{"compound": "trigonal GaIn2As2Sb", "space_group": "P3m1", "method": "LDA", "softest optical mode frequency at q = 0 (negative if unstable) [1/cm]": 31.91}
{"compound": "tetragonal Tl2Te5", "space_group": "I4/m", "method": "GGA-PBE", "calculated direct band gap [eV]": 0.255}
{"compound": "rock salt VN", "method": "GGA-PBE", "density [g/cm3]": 6.169, "mean NN distance [Å]": 2.060, "a [Å]": 4.120, "average distance from the V site to its 6 nearest neighbors [Å]": 2.060, "observed": "density = 6.13 g/cm³ (rock-salt (B1), theoretical density from lattice constant), a = 4.139 Å (powder)"}
{"compound": "trigonal Pb3C2Ge", "space_group": "P3m1", "method": "GGA-PBE", "density [g/cm3]": 8.409, "mean NN distance [Å]": 2.400, "a [Å]": 3.986, "c-axis length [Å]": 10.31, "mean first-shell distance at the Pb site [Å]": 2.385}
{"compound": "ordered Ta0.5Nb0.5SSe", "system": "two-dimensional structure, uniaxial ε = +1% along the shortest lattice translation", "method": "GGA-PBEsol", "DOS near E_F (about ±0.2 eV) [states/eV per atom]": 0.513, "total energy per atom referenced to zero strain [meV per atom]": 0.802, "uniaxial stress (tension positive) [N/m]": 0.776}
{"compound": "orthorhombic CsAsCl4", "space_group": "Cmmm", "method": "r²SCAN", "formation energy [eV atom⁻¹]": -1.16}
{"compound": "cubic ordered PbHf0.5Ti0.5O3", "space_group": "Fm-3m", "system": "+1.2% uniaxial deformation along [110]", "method": "r²SCAN", "mean atomic volume [A^3/atom]": 13.1}
{"compound": "C", "system": "two-dimensional structure", "method": "revPBE+D3(BJ)", "remark": "without LO-TO splitting", "highest phonon wavenumber at q = 0 (without LO–TO splitting) [1/cm]": 1548}
{"compound": "GeS", "system": "two-dimensional structure, under an in-plane biaxial strain of +2%", "method": "rVV10", "total energy per atom referenced to zero strain [meV per atom]": 5.078, "average in-plane stress (tensile positive) [N/m]": 0.947}
{"compound": "orthorhombic ordered Ba0.5Sr0.5ZrO3", "space_group": "Pmm2", "method": "rigid-ion Morse (force field)", "remark": "doubtful", "B_0 [GPa]": 181}
{"compound": "SiGe", "space_group": "Pm", "method": "GGA-PBEsol", "shortest Si nearest-neighbour distance [Å]": 2.358, "distance from silicon to the furthest atom in its first coordination sphere [Å]": 2.416}
{"compound": "trigonal ordered TiS1.5Se0.5", "space_group": "P3m1", "system": "in the Hf2S3Se lattice", "method": "PBE+D3(BJ)", "C44 [GPa]": 8.48, "Poisson's ratio (Voigt–Reuss–Hill average)": 0.052}
{"compound": "orthorhombic Sb2TiAlO6", "space_group": "Pmm2", "method": "GGA-PBE", "mean atomic volume [A^3/atom]": 12.7}
{"compound": "cubic Sn", "space_group": "Ia-3", "method": "GGA-PBE", "DOS near E_F (about ±0.2 eV) [states/eV per atom]": 0.309}
{"compound": "monoclinic TaFePb2Si2", "space_group": "C2/m", "method": "GGA-PBEsol", "DOS near E_F (about ±0.2 eV) [states/eV per atom]": 0.594, "spin polarization P close to the Fermi level [%]": -25.14, "largest on-site spin moment [μ_B]": 2.433}
{"compound": "tetragonal ScNbPb4", "space_group": "I422", "method": "PET-OMat-S (machine-learned potential)", "B_0 [GPa]": 56}
{"compound": "orthorhombic Pb2ZrSnO6", "space_group": "Pmm2", "method": "GGA-PBE", "mean atomic volume [A^3/atom]": 14.6}
{"compound": "Li2Cd2NAs", "space_group": "R3m", "method": "GGA-PBE", "remark": "doubtful: it includes the strain energy of another functional's geometry", "formation energy [eV atom⁻¹]": -0.13}
{"compound": "trigonal ordered In0.5Sc0.5N", "space_group": "P3m1", "system": "in the InAlN2 lattice", "method": "LDA", "remark": "without LO-TO splitting", "highest phonon wavenumber at q = 0 (without LO–TO splitting) [1/cm]": 701}
{"compound": "hexagonal CdTe", "space_group": "P63/mmc", "method": "MACE-MPA-0 (machine-learned potential)", "formation energy [eV atom⁻¹]": -0.29, "observed": "CdTe (ZnS type, F-43m): formation enthalpy = -24.33 kcal/mol, or -0.5275 eV/atom (298 K)"}
{"compound": "1T-SnSSe", "method": "GLLB-SC", "calculated band gap [eV]": 1.54, "observed": "SnSSe (alloy, P-3m1): band gap = 1.59 eV (nanostructure, diffuse reflectance)"}
{"compound": "orthorhombic MnFeNiO4", "space_group": "Imma", "system": "+0.8% uniaxial deformation along [100]", "method": "GGA-PBEsol", "DOS near E_F (about ±0.4 eV) [states/eV per atom]": 0.342, "spin polarization P close to the Fermi level [%]": 72.74, "largest on-site spin moment [μ_B]": 3.145, "total energy per atom referenced to zero strain [meV per atom]": 0.256, "σ_uniaxial (tensile > 0) [GPa]": 1.349}
{"compound": "ordered W0.5Mo0.5STe", "system": "two-dimensional structure", "method": "GGA-PBEsol", "remark": "doubtful", "conduction band minimum below the vacuum level [eV]": 4.88}
{"compound": "trigonal Ba2NF", "space_group": "P-3m1", "system": "+4.5% (0001) biaxial strain", "method": "HSE06@PBE", "calculated band gap [eV]": 2.15}